DFT results

[PBEsol] tin hafnium germanide SnHfGe₂ (P4̄m2, #115): volume = 28.5 Å³ per atom
[PBE] A-type La₂O₃, -2% strain applied along the [0001] axis: volume = 16.4 Å³ per atom [experimental value: unstrained La2O3 (Ia-3): volume 18.62 Å³/atom (diffraction)]
[PBE] B2 NiAl (Pm3̄m, #221), -2.4% strain applied along the [001] axis: volume = 12.0 Å³ per atom [experimental value: unstrained NiAl (Pm-3m): volume 11.96 Å³/atom (diffraction)]
[PBEsol] vanadium niobium tantalum oxide VNb₂TaO₈ (P2/m, #10), -1.5% biaxial strain parallel to (100): volume = 11.2 Å³ per atom
[SevenNet-l3i5 (machine-learned potential)] Os (P6₃/mmc, #194): volume = 14.4 Å³ per atom [experimental value: volume 13.98 Å³/atom (diffraction)]
[rSCAN] cubic perovskite SrHfO₃, at 3 GPa: volume = 13.6 Å³ per atom
[AM05] tantalum tungsten molybdenum phosphide TaWMo₂P₄ (Amm2, #38): volume = 14.4 Å³ per atom
[r2SCAN] hafnium rhodium germanide HfRhGe (P6̄2m, #189), at 4 GPa: volume = 15.9 Å³ per atom
[PBEsol] intermetallic TiNbRu₂ (Fm3̄m, #225), at 10 GPa: volume = 14.3 Å³ per atom
[r2SCAN] barium strontium titanium oxide Ba₂SrTi₃O₉ (P4/mmm, #123), -1.5% strain applied along the [100] axis: volume = 12.4 Å³ per atom
[PBEsol] NbTiN₂Br₂ (P6̄m2, #187): volume = 17.7 Å³ per atom
[revPBE] tetragonal HfO₂: volume = 11.6 Å³ per atom [experimental value: HfO2 (P21/c): volume 11.53 Å³/atom (diffraction)]
[PBEsol] HfSiO₄ (P3̄m1, #164), at 2 GPa: volume = 21.8 Å³ per atom [experimental value: HfSiO4 (I41/amd) at ambient pressure: volume 10.73 Å³/atom (diffraction)]
[GFN1-xTB (tight binding)] GaB5N4P2 (P3m1): volume = 11.0 Å³ per atom
[PBEsol] indium gallium nitride InGaN₂ (P6₃mc, #186), at 4 GPa: volume = 12.2 Å³ per atom
[PBE] FeNbS4 (Cmmm): volume = 18.1 Å³ per atom
[PBEsol] cadmium zinc sulfide CdZnS₂ (P3m1, #156): volume = 22.3 Å³ per atom
[PET-OMAD-S (machine-learned potential)] tantalum niobium nitride TaNb₃N₄ (Pmm2, #25): volume = 10.4 Å³ per atom
[MACE-MPA-0 (machine-learned potential)] cubic SnTe: volume = 32.7 Å³ per atom [experimental value: volume 31.55 Å³/atom (diffraction)]
[PBEsol] BaMn2SnO6 (P4/mmm), at 1.5 GPa: volume = 11.2 Å³ per atom
[PBEsol] Sc3InN4 (Fmmm): volume = 11.6 Å³ per atom
[PET-OMat-S (machine-learned potential)] Sr2HfZrO6 (P4/mmm), at 6 GPa: volume = 13.9 Å³ per atom
[PET-OMat-S (machine-learned potential)] Pt2MnSe3 (P-3m1): volume = 20.3 Å³ per atom
[LDA] rock-salt RbCl (Fm-3m): volume = 32.4 Å³ per atom [experimental value: volume 35.63 Å³/atom (diffraction)]